Simulation summary

[r2SCAN meta-GGA] BeGeAs2 [R3m, rhombohedral]: density of states within about 0.4 eV of the Fermi level = 0.047 states/eV per atom
[DFT (PBEsol)] HfPtS4, free-standing 2D crystal: mean distance to the nearest neighbour = 2.434 Å, height between the outermost atoms = 3.147 Å, lattice constant a = 3.570 Å, lattice constant b = 11.87 Å, mean distance from S to its 3 nearest neighbours = 2.461 Å
[DFT (PBE)] sillimanite (Al2SiO5) [Pnma, orthorhombic], point defect Cd_Al (6-fold site), 1-in-8 replacement (remark: doubtful): net spin moment of the cell = 0.490 μB, largest spin moment on one atom = 0.067 μB
[DFT-LDA] CuPt-ordered In0.5Ga0.5Sb(11-20) [R3m, rhombohedral], film thickness 8.9 Å: mean distance to the nearest neighbour = 2.664 Å, distance between the film's outermost nuclei = 7.572 Å, shortest distance between two atoms = 2.613 Å
[DFT (PBEsol)] InScO3(100) [C2/m, monoclinic], film thickness 11.5 Å: mean distance to the nearest neighbour = 2.048 Å, distance between the film's outermost nuclei = 10.01 Å, shortest distance between two atoms = 1.981 Å
[DFT (PBE)] TiO2, (100) film, about 9 Å thick, with Te for the outermost O: density of states within about 0.2 eV of the Fermi level = 0.423 states/eV per atom
[DFT (PBE)] wurtzite InP [P63mc], (10-10) surface, 10.7 Å film: electron affinity = 3.75 eV [lab value: InP (F-43m): electron affinity = 4.38 eV (p-type)]
[DFT (PBEsol)] ordered Ta0.8Nb0.2C [R-3m, rhombohedral] (remark: doubtful: it includes the strain energy of another functional's geometry): energy of formation = -0.66 eV per atom
[DFT (PBE)] rhombohedral In2O3(0001), film thickness 4.9 Å: mean distance to the nearest neighbour = 2.045 Å, distance between the film's outermost nuclei = 3.179 Å, shortest distance between two atoms = 2.011 Å
[r2SCAN meta-GGA] WSiC2 [R3m, rhombohedral]: lattice constant a = 3.101 Å, lattice constant c = 16.77 Å
[DFT (PBEsol)] Ti3MoN2 [Imm2]: density of states within about 0.2 eV of the Fermi level = 0.686 states/eV per atom
[r2SCAN meta-GGA] hcp Ag(10-10) [P6_3/mmc, hexagonal], film thickness 7.5 Å (remark: doubtful: it includes the strain energy of another functional's geometry): surface energy = 0.93 J/m² [lab value: Ag (Fm-3m): mean surface energy = 1.13 J/m² (solid-vapor interface)]
[r2SCAN+D3(BJ)] ordered Mg0.5Zn0.5Cl2 [P-4m2, tetragonal], point defect Se_Cl (next to 2 Zn), dopant: Se, 6.25%: net spin moment of the cell = 0.999 μB, largest spin moment on one atom = 0.544 μB
[r2SCAN meta-GGA] Ta2NbSi6 [C222], neutral Nb vacancy, 36-atom cell: mean outward shift of the defect site's first shell of neighbours = -0.087 Å, largest shift of a host atom = 0.158 Å
[DFT (PBE)] HfGeSi4N8 [Pm, monoclinic]: mean distance from Ge to its 4 nearest neighbours = 1.861 Å, mean distance from Hf to its 4 nearest neighbours = 1.995 Å
[DFT (PBE)] YInAl2N4(11-20) [R3m, rhombohedral], film thickness 6.3 Å: ionization potential = 4.08 eV
[DFT (PBEsol)] NaCl-type AlAs(001), film thickness 13.1 Å (remark: doubtful): density of states within about 0.2 eV of the Fermi level = 0.400 states/eV per atom
[DFT (PBEsol)] Fe2ZnHgSb4 [P-3m1], neutral Zn-on-Hg antisite, 48-atom cell: density of states within about 0.4 eV of the Fermi level = 0.801 states/eV per atom, spin polarisation near the Fermi level = -49.07 %, net spin moment of the cell = 14.03 μB, largest spin moment on one atom = 1.333 μB
[DFT-LDA] YScAlInN4 [Pmm2, orthorhombic]: mean electron mass = 0.69 electron masses
[r2SCAN meta-GGA] Ga6Al2P7As [P3m1], neutral Al vacancy (next to 4 P), 48-atom cell, from the pure elements: defect formation energy = 5.53 eV
[SevenNet-l3i5+D3(BJ) (machine-learned potential)] Te4Se5 [P1]: energy of formation = -0.02 eV per atom
[DFT (PBE)] ordered Ga0.75Al0.25As(010) [Cm, monoclinic], film thickness 6.1 Å: surface energy = 0.56 J/m²
[DFT (PBE)] c-Si: lattice constant a = 5.468 Å, density = 2.282 g/cm³, mean distance to the nearest neighbour = 2.368 Å, mean distance from Si to its 4 nearest neighbours = 2.368 Å [lab value: a = 5.431 Å (face-centred cubic), density = 2.33 g/cm³ (bulk)]
[LAK] Ag3Sb [Pmm2], under -0.5% of biaxial strain in the (001) plane: density of states within about 0.4 eV of the Fermi level = 0.269 states/eV per atom
[DFT (PBEsol)] Li2VAlO4, (100) thin film, ca. 10 Å thick, in the ordered crystal's own setting: net moment = 0.25 μB per atom
[DFT-LDA] Bh CoPt (remark: doubtful: it includes the strain energy of another functional's geometry): energy of formation = 0.02 eV per atom [lab value: CoPt (P4/mmm): formation enthalpy = -25 kJ/mol (thermochemical compilation)]
[r2SCAN meta-GGA] Cs2SnPbBr6 [P4/mmm, tetragonal]: density = 4.367 g/cm³, mean distance to the nearest neighbour = 3.169 Å, mean distance from Pb to its 6 nearest neighbours = 2.963 Å, mean distance from Sn to its 6 nearest neighbours = 2.920 Å
[DFT (PBEsol)] PbSnSTe [R3m, rhombohedral] (remark: without LO-TO splitting): top optical phonon = 162 cm⁻¹
[r2SCAN meta-GGA] ordered Ga0.5Al0.5P [R3m, rhombohedral], point defect Va_Al (q = 0), 28-site supercell: mean outward shift of the defect site's first shell of neighbours = 0.023 Å, largest shift of a host atom = 0.538 Å
[PW91] GeSi2N4 [P2_1/m, monoclinic], point defect O_N (site 3 of 4), 1-in-16 replacement: net spin moment of the cell = 0.999 μB, largest spin moment on one atom = 0.311 μB
[r2SCAN meta-GGA] CrAs, (010) thin film, about 7 Å thick, with antimony in place of the outermost arsenic: work function = 5.04 eV
[r2SCAN meta-GGA] Ga3As2Sb [P3m1, trigonal], point defect Si_Sb (site 2 of 2), 1-in-6 replacement (remark: doubtful): substitution energy = 0.50 eV